DFT results

[vdW-DF3-opt2] Na2CsNbO4 in I-42m, (001)-plane biaxial strain: -1%: V/N = 18 Å^3/atom
[LDA+U] MgLiVO4 in Cmcm: V/N = 10 Å^3/atom; vs expt.: volume = 10.80 Å³/atom (293 K, diffraction)
[GGA-PBEsol] L12 CrNi3 in Pm-3m: V/N = 11 Å^3/atom
[MACE-MPA-0 (machine-learned potential)] Ag2Au in I4/mmm: V/N = 18 Å^3/atom
[MACE-MPA-0 (machine-learned potential)] Na2NiSnTe4 in I-4: V/N = 31 Å^3/atom
[WC] CsZnTlCl4 in I4mm: V/N = 29 Å^3/atom
[PET-OMat-S (machine-learned potential)] D022 TaNi3 in I4/mmm, (001)-plane biaxial strain: -3.6%: V/N = 12 Å^3/atom; vs expt.: unstrained TaNi3 (I4/mmm): volume = 12.26 Å³/atom (diffraction)
[r²SCAN] NiZnGe in Pmmm: V/N = 15 Å^3/atom